Calculated properties

C₁₂H₆N₂O₂S₂ (P2₁/c, monoclinic), at 6 GPa; TASK; electron effective mass: 1.69 electron masses
rock-salt YN (Fm-3m); r2SCAN meta-GGA; volume: 14.7 Å³ per atom; vs experiment: volume 14.65 Å³/atom (diffraction)
AuSnBi (P-43m); GGA-PBEsol; volume: 26.5 Å³ per atom
C₁₀H₁₂O₈ (P-1, triclinic), at 1.5 GPa; rVV10; calculated smallest direct gap: 2.839 eV
MoTa₂S₄Se₂ (P-6m2, hexagonal), -1.5% biaxial strain in the (0001) plane; DFT-LDA; calculated band gap: 0.00 eV
Ni2Si (Pnma), -0.75% biaxial strain in the (100) plane; HSE06 hybrid DFT; volume: 10.6 Å³ per atom; vs experiment: unstrained Ni2Si (Pnma): volume 10.92 Å³/atom (diffraction)
In₃Cu₃Ag (I4mm, tetragonal); optB88-vdW; density of states within about 0.2 eV of the Fermi level: 0.341 states/eV per atom
Nb₂ZrN (P4/nmm, tetragonal); PET-OMat-S (machine-learned potential); bulk modulus: 184 GPa
CdHg3Zn3S7 (R3m); WC; calculated smallest direct gap: 0.387 eV
Al₅Co₄Hf (P4/mmm, tetragonal); r2SCAN meta-GGA; density of states within about 0.2 eV of the Fermi level: 0.363 states/eV per atom
ScNaS₂ (R-3m, rhombohedral); GGA-PBEsol (remark: without LO-TO splitting); highest zone-center phonon: 340 cm⁻¹
Rh₈Mo (I4/mmm, tetragonal), -3% biaxial strain in the (001) plane; r2SCAN meta-GGA; volume: 13.5 Å³ per atom